Computed values

According to MACE-MPA-0 (machine-learned potential), a neutral O vacancy (site 2 of 3) in a sheet of As2O3 (20-atom cell, O-rich) has a formation energy of 2.8 eV.
According to LDA, a bromine substitutional on sulfur (site 3 of 5) in Zr₂Sn₃S₅Se₅ (#156) (1 in 15) (remark: doubtful: it includes the strain energy of another functional's geometry) has a substitution energy of -0.2 eV.
At the optB86b-vdW level, the (101) surface of TaW6 (I4/mmm) (9.4 Å film) shows a density of states within about 0.2 eV of the Fermi level of 0.895 states/eV per atom.
Experimentally, bulk Sn (Fd-3m) has a band gap of 0 eV (at an unstated temperature). According to WC, a (0001) slab of Sn (#194) (7.6 Å film, hydrogen-capped) has a calculated band gap of 0.3 eV.
According to HSE, PdBiS (#198) has a density of states within about 0.4 eV of the Fermi level of 0.320 states/eV per atom.
According to BLYP, a (10-10) slab of La₃RuIn (#194) (13.0 Å film) has a density of states within about 0.2 eV of the Fermi level of 0.874 states/eV per atom.
At the r2SCAN+SOC level, Sr₃Pd (#63) shows a density of states within about 0.4 eV of the Fermi level of 0.688 states/eV per atom.
According to HSE, a sulfur substitutional on phosphorus (site 3 of 4) in ordered Ga₀.₄Al₀.₆P₀.₈Sb₀.₂ (#44) (1 in 12) (remark: doubtful: it includes the strain energy of another functional's geometry) has a substitution energy of 0.7 eV.
According to HSE, the (100) surface of Ta2Pd (Fmmm) (12.7 Å film) has a calculated band gap of 0.0 eV.
At the HSE level, a titanium substitutional on scandium in ScS (#194) (1 in 18) shows a density of states within about 0.4 eV of the Fermi level of 0.397 states/eV per atom, a spin polarisation near the Fermi level of -3.87 %, a net spin moment of the cell of 1.245 μB and a largest spin moment on one atom of 1.268 μB.
According to r²SCAN, In4Sn4Bi3Sb (P3m1) has a density of states within about 0.4 eV of the Fermi level of 0.419 states/eV per atom and an energy of mixing from InSnSb and InSnBi in the P3m1 structure of 1.960 meV/atom.
At the SevenNet-l3i5 (machine-learned potential) level, the (010) surface of LiMnF4 (P21/c) (4.6 Å film) shows a surface energy of 0.3 J/m2.
At the LDA level, Mg₄Y₃Cu₂ (#12) (remark: doubtful) shows a density of states within about 0.2 eV of the Fermi level of 0.698 states/eV per atom.
At the HSE level, a (10-10) slab of ZrIrP (#189) (16.6 Å film) shows a work function of 3.3 eV.
According to SOGGA, BaAu₃Ge (#129) has a formation energy of -0.5 eV/atom.
According to GGA-PBEsol, a zirconium substitutional on tantalum in TaCo₂Cu (#123) (1 in 8) (remark: doubtful: the average over energy may be far from the value at the Fermi level itself, and can even change the other way) has a density of states within about 0.4 eV of the Fermi level of 0.410 states/eV per atom.
At the PET-OMat-S (machine-learned potential) level, Pt₄Ag (#12) shows a formation energy of 0.0 eV/atom.
At the GGA-PBEsol level, neutral carbon in an interstitial position in CoNiSi₄ (#59) (24-atom cell, from the pure elements) shows a formation energy of 4.0 eV.
According to GGA-PBEsol, a potassium substitutional on rubidium in RbUO₃ (#221) (1 in 8) has a substitution energy of -0.1 eV.
At the HSE level, a neutral native nickel interstitial in NiNbGe₂ (#129) (32-atom cell) (remark: doubtful) shows a net spin moment of the cell of 6.215 μB.
At the GGA-PBEsol level, a neutral Hf-on-Ge antisite (6-fold site) in Hf2ZrFe4Ge4 (C2/m) (33-atom cell, from the pure elements) shows a formation energy of 2.0 eV.
At the HISS level, a (1 0 0) slab of Rb₂NiBr₅ (#107) (14.9 Å film) shows a calculated band gap of 1.2 eV.
At the vdW-DF3-opt1 level, a (1 1 0) slab of ordered Ta₀.₅Nb₀.₅W (#123) (9.1 Å film) shows a work function of 4.8 eV.
At the HSE level, a (1 1 0) slab of Ir₃Ni (#123) (5.7 Å film) (remark: doubtful: it includes the strain energy of another functional's geometry) shows a surface energy of 3.2 J/m2.